Q: What does GFN1-xTB (tight binding) give for B5N3P2 (space group R3m)?
A: The mean atomic volume is 8.2 A^3/atom.

Task: estimate the PET-OMat-S (machine-learned potential) result for PbCdSeTe (space group R3m) (at 6 GPa).
Answer: mean atomic volume 26.4 A^3/atom

Q: What does DFT (PBEsol) give for GaAlP2 (space group Pmn21)?
A: The mean atomic volume is 20.3 A^3/atom.

Task: estimate the SevenNet-l3i5 (machine-learned potential) result for AgAsSe2 (space group R-3m) (at 0.5 GPa).
Answer: mean atomic volume 21.8 A^3/atom
In experiments on AgAsSe2 (R-3m) at ambient pressure, the volume is 22.54 Å³/atom (diffraction).